- tetragonal HfZrZnIn (space group P4mm, no. 99): HSE06 (remark: without LO-TO splitting) highest phonon wavenumber at q = 0 (without LO–TO splitting) 187 cm-1
- rhombohedral Ti<sub>2</sub>AlC (space group R-3m, no. 166), (11-20) in-plane biaxial strain of -1%: r2SCAN (remark: without LO-TO splitting) highest phonon wavenumber at q = 0 (without LO–TO splitting) 668 cm-1
- orthorhombic MgIr<sub>3</sub> (space group Imm2, no. 44), (001) in-plane biaxial strain of -2.25%: r2SCAN (remark: without LO-TO splitting) highest phonon wavenumber at q = 0 (without LO–TO splitting) 371 cm-1
- trigonal ordered Ta<sub>0.5</sub>Nb<sub>1.5</sub>CN (space group P3m1, no. 156): PBEsol (remark: without LO-TO splitting) highest phonon wavenumber at q = 0 (without LO–TO splitting) 692 cm-1
- ZrPtPd2 (space group P4/mmm): r2SCAN (remark: without LO-TO splitting) highest phonon wavenumber at q = 0 (without LO–TO splitting) 193 cm-1
- tetragonal ordered HgS<sub>0.25</sub>Se<sub>0.5</sub>Te<sub>0.25</sub> (space group P-4m2, no. 115): r2SCAN (remark: without LO-TO splitting) highest phonon wavenumber at q = 0 (without LO–TO splitting) 220 cm-1
- monoclinic CsI<sub>2</sub> (space group C2/m, no. 12), (100) in-plane biaxial strain of +1%: r2SCAN (remark: without LO-TO splitting) highest phonon wavenumber at q = 0 (without LO–TO splitting) 155 cm-1
- ZrNb2Si2 (space group P4/mbm): PBEsol (remark: without LO-TO splitting) highest phonon wavenumber at q = 0 (without LO–TO splitting) 456 cm-1
- BN (space group P-6m2), at 1.5 GPa: rev-vdW-DF2 (remark: without LO-TO splitting) highest phonon wavenumber at q = 0 (without LO–TO splitting) 1359 cm-1; vs measured: BN (hexagonal, P63/mmc) at ambient pressure: highest zone-centre phonon = 1370 cm⁻¹ (Lorentz oscillator parameters from literature infrared data)
- tetragonal Sb<sub>4</sub>GaNAs<sub>4</sub> (space group I-4, no. 82): PBEsol (remark: without LO-TO splitting) highest phonon wavenumber at q = 0 (without LO–TO splitting) 373 cm-1
- GaAl3As2PSb (space group Pm), -0.5% biaxial strain in the (001) plane: r2SCAN (remark: without LO-TO splitting) highest phonon wavenumber at q = 0 (without LO–TO splitting) 411 cm-1
- trigonal Nb<sub>2</sub>PtS<sub>4</sub>Se<sub>2</sub> (space group P3m1, no. 156): r2SCAN+D3(BJ) (remark: without LO-TO splitting) highest phonon wavenumber at q = 0 (without LO–TO splitting) 387 cm-1
- monoclinic Ga<sub>4</sub>PN<sub>2</sub>Sb (space group Pm, no. 6): r2SCAN (remark: without LO-TO splitting) highest phonon wavenumber at q = 0 (without LO–TO splitting) 573 cm-1
- rock-salt CdS (space group Fm-3m), -1% biaxial strain in the (110) plane: rVV10 (remark: without LO-TO splitting) highest phonon wavenumber at q = 0 (without LO–TO splitting) 144 cm-1; vs measured: CdS (F-43m): highest zone-centre phonon = 246 cm⁻¹ (film, 4.1 nm, 100 K, in situ resonant Raman)
- rhombohedral Mg<sub>2</sub>AsPS<sub>6</sub> (space group R3, no. 146): MACE-MPA-0+D3(BJ) (machine-learned potential) (remark: without LO-TO splitting) highest phonon wavenumber at q = 0 (without LO–TO splitting) 547 cm-1
- tetragonal YAu<sub>2</sub>Ge<sub>2</sub> (space group I4/mmm, no. 139), under 3 GPa pressure: PBEsol (remark: without LO-TO splitting) highest phonon wavenumber at q = 0 (without LO–TO splitting) 304 cm-1